Simulation summary

## AlAs2In6P5 (Cm)
SevenNet-0 (machine-learned potential) results
compression modulus: 58 GPa

## FeNbTa2Zr2 (C2/m)
r²SCAN results
lattice constant a: 8.777 Å
b lattice parameter: 5.639 Å
unit cell dimension c: 5.211 Å
ρ: 10.32 g/cm^3
average nearest-neighbor distance: 2.745 Å
lattice parameter β (conventional cell): 120.1 degrees

## CoIr2Zr4 (R-3m), at a pressure of 8 GPa
PBEsol results
net magnetic moment μ: 0.11 μB/atom

## monoclinic InNbO4
revTPSS results
conduction-band effective mass: 1.09 m_e

## IrPtSr2 (R3m), keeping the Sr2IrNi lattice
optB86b-vdW results
N(E) within ~0.2 eV of EF: 1.032 states/eV per atom
mean Fermi speed: 3.232 10⁵ m/s

## Nb2Ta2W3 (R-3m)
HSE06 results
calculated energy band gap: 0.00 eV

## CsHgN3O6 (R3), biaxially strained by -4.5% in the (0001) plane
PBEsol+D3(BJ) results
conduction-band effective mass: 0.38 m_e

## U2CoS5 (C2/c)
PBEsol results
N(E) within ~0.4 eV of EF: 1.444 states/eV per atom
spin polarization ratio near the Fermi energy: 61.48 %
largest on-site spin moment: 1.490 μ_B

## SrFe2O6 (P63/mcm)
MACE-MPA-0 (machine-learned potential) results
remark: not the ground state
compression modulus: 75 GPa

## Ta8V (I4/mmm), keeping the VMo8 lattice
PBEsol+DMFT results
largest screened d-shell local moment in the paramagnetic phase: 0.336 μ_B
largest instantaneous d-shell magnetic moment: 1.851 μ_B
mass enhancement m*/m: 1.064

## C24H15F6O8PS8 (P-1)
r2SCAN+D3(BJ) results
average volume per atom: 11.2 Å3/atom

## Co2Nb3Rh (Cm), at a pressure of 3 GPa
PBEsol results
average volume per atom: 14.0 Å3/atom

## HfLa2Li2Pt4Zr (C222)
PBEsol results
average volume per atom: 20.4 Å3/atom

## HfZr2Ni4As4 (Pm)
SevenNet-l3i5 (machine-learned potential) results
softest optical mode frequency at q = 0 (negative if unstable): 68.72 1/cm

## Fe (Fm-3m), under uniaxial strain of +1.5% in the [111] direction
EAM (force field) results
average volume per atom: 12.3 Å3/atom
measured: unstrained Fe (Fm-3m): volume = 11.58 Å³/atom (diffraction)

## NiSnZr (Cmcm)
vdW-DF-cx results
N(E) within ~0.2 eV of EF: 0.775 states/eV per atom

## Mg2Cr2O7 (C2/m), spins up-up-down
GAM results
largest on-site spin moment: 1.112 μ_B
ΔE relative to the FM-initialised state: 0.040 meV per Cr atom

## Mg2Pt9Ru (P4/mmm)
r²SCAN results
formation energy per atom: -0.40 eV/atom

## Al4Co2CuNi (R-3m)
r²SCAN results
N(E) within ~0.2 eV of EF: 0.453 states/eV per atom

## AlLiSe4Zn2 (I-4), keeping the LiCd2AlSe4 lattice
PET-MAD-S 1.6 (machine-learned potential) results
C44: 29.12 GPa
νH: 0.189
polycrystalline P-wave velocity: 3.988 km/s
polycrystalline shear wave velocity: 2.471 km/s
ΘD (elastic): 275.1 K

## GeSe2 (Pa-3)
vdW-DF3-opt1 results
formation energy per atom: -0.10 eV/atom
measured: GeSe2 (P21/c): formation enthalpy = -102 kJ/mol (by combustion calorimetry in fluorine)

## As2Sr3 (Fdd2)
optB86b-vdW results
remark: doubtful: it includes the strain energy of another functional's geometry
formation energy per atom: -1.06 eV/atom
measured: As2Sr3 (phase not stated): formation enthalpy = -147.3 kcal/mol (298 K)

## In5Br4I (C2/m), +1.2% shear strain between [001] and [010]
r²SCAN results
average nearest-neighbor distance: 3.231 Å
min. I–1NN distance: 3.459 Å
longest I bond length in the first coordination shell: 3.510 Å

## C20H20S2 (P-1), at 2 GPa
evGW0@r2SCAN results
calculated Eg^dir: 4.422 eV

## SrSiO3 (Pm-3m)
LDA results
average volume per atom: 9.6 Å3/atom
measured: SrSiO3 (C2/c): volume = 14.92 Å³/atom (293 K, diffraction)

## Se2Te4W3 (P-6m2)
rev-vdW-DF2 results
average volume per atom: 24.6 Å3/atom

## CeInPd2 (Fm-3m)
PBEsol results
remark: without LO-TO splitting
highest-frequency Γ mode without LO–TO splitting: 138 1/cm

## Pt3Si3Ti2Zr (P3m1), biaxially strained by -1% in the (0001) plane
M08-SO results
calculated Eg^dir: 4.319 eV

## Ge2Nb2TaV (Immm)
HSE06 results
formation energy per atom: -0.53 eV/atom

## Mg3Cd2ZnS6 (P3m1)
PBEsol results
lattice constant a: 4.012 Å
unit cell dimension c: 19.57 Å
ρ: 3.380 g/cm^3
average nearest-neighbor distance: 2.435 Å

## Ag6NbPS8 (P-4m2)
BEEF-vdW results
average volume per atom: 31.8 Å3/atom

## AlAs4Ga2In (P-42m)
HSE06 results
formation energy per atom: -0.48 eV/atom